Computed values

We ran DFT (PBE) on Sn2CuAuNi4 in Amm2 (+1% strain along the [100] axis, no transverse cell relaxation) and found that its density of states within about 0.2 eV of the Fermi level is 0.588 states/eV per atom.
We ran PET-OMAD-S (machine-learned potential) on SnPbCs2I6 in P4/m and found that its shear modulus (Hill average) is 6.36 GPa, its Young's modulus (Hill average) is 16.90 GPa, its elastic constant C11 is 20.81 GPa, its elastic constant C12 is 15.31 GPa, its elastic constant C13 is 9.42 GPa and its elastic constant C33 is 40.62 GPa.
When LaSc2S4I in P4/mmm (-1% uniaxial strain along [100]) is calculated with DFT-LDA, the calculated band gap is 0.4 eV.
When Ga5PSb4 in R3m is calculated with PBE+D3 (remark: doubtful), the density of states within about 0.2 eV of the Fermi level is 0.040 states/eV per atom.
We ran rev-vdW-DF2 on PdPtSe4 in P2_1/c (ε_[010] = +2%, uniaxial) and found that its longest distance from Se to its first shell of neighbours is 2.476 Å.
When Cd4SnSeTe4 in R3m is calculated with rev-vdW-DF2, the density of states within about 0.2 eV of the Fermi level is 0.228 states/eV per atom.
We ran PBE+U on CrLiK2F6 in Fm-3m and found that its formation energy is -3.2 eV per atom.
When HgCdS2 in P-4m2 is calculated with r2SCAN meta-GGA (remark: without LO-TO splitting), the highest zone-center phonon frequency is 279 cm⁻¹.
We ran WC on VInSrO4 in I4mm and found that its calculated band gap is 0.0 eV.
When a 2D sheet of NiO8Cl2 (in-plane ε_xx = ε_yy = -0.5%) is calculated with RPBE+U, the largest spin moment on one atom is 1.839 μB.
We ran DFT (PBE) on CuSO4 in F-43m and found that its density of states within about 0.2 eV of the Fermi level is 0.973 states/eV per atom, its spin polarisation near the Fermi level is -99.39 % and its largest spin moment on one atom is 0.599 μB. Experimentally, CuSO4 (CuSO4 type, Pnma) has an ordered moment of 0.8 μB (for Cu, neutron diffraction).
When MoTaC2 in P4/mmm (+2% strain along the [110] axis, no transverse cell relaxation) is calculated with AM05, the density of states within about 0.2 eV of the Fermi level is 0.454 states/eV per atom, the energy relative to the unstrained cell is 9.479 meV/atom and the uniaxial stress, positive in tension is 13.87 GPa.
When CuNaI2 in P4/mmm is calculated with DFT (PBE), the elastic constant C44 is 10.83 GPa.
We ran DFT (PBE) on tetragonal Ni2BaAs2 in I4/mmm and found that its density of states at the Fermi level is 0.771 states/eV per atom.
When Heusler Co2MnSi is calculated with LAK, the net magnetic moment is 1.3 μB per atom. Experimentally, it has a saturation moment per atom of 1.242 μB (L2_1 Heusler, 5 K, SQUID magnetometry).
When Cd2Sn2Se3Te in Pmmm (+2.25% biaxial (001) strain at constant perpendicular cell length) is calculated with DFT (PBE), the mean distance to the nearest neighbour is 2.989 Å, the shortest distance from Sn to its first shell of neighbours is 2.959 Å and the longest distance from Sn to its first shell of neighbours is 3.139 Å.
When β-Sn in I41/amd (-2.4% uniaxial strain along [110], other dimensions held) is calculated with MS2, the density of states within about 0.2 eV of the Fermi level is 0.477 states/eV per atom and the mean Fermi velocity is 12.72 10⁵ m/s.
When BaCaRuO4 in I4mm (-3% biaxial strain in the (001) plane) is calculated with AM05, the density of states within about 0.2 eV of the Fermi level is 0.416 states/eV per atom.
We ran PET-OMat-S (machine-learned potential) on Na2H2PCl in Pm and found that its formation energy is -0.7 eV per atom.
We ran DFT (PBEsol) on reidite (ZrSiO4) (+2% biaxial (100) strain at constant perpendicular cell length) (remark: without LO-TO splitting) and found that its highest zone-center phonon frequency is 837 cm⁻¹. Experiment gives unstrained ZrSiO4 (I41/a) a highest zone-centre phonon of 887 cm⁻¹ (298 K, Raman).
When HfTe2 in P-3m1 is calculated with DFT-LDA, the volume is 28 Å³ per atom.
When ZnHgSe2 in P-3m1 is calculated with rev-vdW-DF2 (remark: doubtful: the gap is so narrow that the bands may be inverted), the hole mass (harmonic mean over directions) is 0.134 m_e.
We ran rVV10 on 2H-WSe2 and found that its calculated band gap is 0.9 eV. Experimentally, it has a band gap of 1.2 eV (2H).
We ran PET-OMAD-S (machine-learned potential) on GaInSeTe in P4/mmm and found that its elastic constant C44 is 17.75 GPa, its Poisson's ratio (Hill average) is 0.314, its longitudinal speed of sound in a polycrystal is 3.527 km/s, its transverse speed of sound in a polycrystal is 1.837 km/s and its elastic Debye temperature is 209.3 K.
When Ga16Ni6IrPr6 in Fm-3m is calculated with DFT (PBE), the formation energy is -0.5 eV per atom.
We ran EAM (force field) on PdCoNi2 in P4/mmm and found that its elastic constant C44 is 83.62 GPa.
We ran MACE-MPA-0 (machine-learned potential) on TaVNb2O10 in P1 (-1.5% biaxial strain in the (010) plane) and found that its energy relative to the unstrained cell is 3.997 meV/atom and its mean in-plane stress, positive in tension is -3.076 GPa.
We ran GW (G0W0 from PBE) on zinc blende InP in F-43m ((001) plane strained biaxially by -3%) and found that its calculated smallest direct gap is 0.989 eV. Measurements on unstrained InP (zinc blende, F-43m) find a band gap of 1.34 eV (300 K).
When Pt10PbSnSi2 in Pmmm (+1.8% shear strain between [100] and [010]) is calculated with DFT (PBEsol), the mean distance to the nearest neighbour is 2.535 Å, the shortest distance from Pb to its first shell of neighbours is 2.871 Å and the longest distance from Pb to its first shell of neighbours is 2.924 Å.
We ran PBE+U on LuMn2O4 in I41/a and found that its volume is 11 Å³ per atom.
When Nb2ZrHfO8 in P2/m is calculated with MACE-MPA-0 (machine-learned potential), the shear modulus (Hill average) is 89.06 GPa and the Young's modulus (Hill average) is 240.4 GPa.
When GeSi2O6 in C222 (pressurized to 6 GPa) is calculated with PET-OMat-S (machine-learned potential), the volume is 14 Å³ per atom.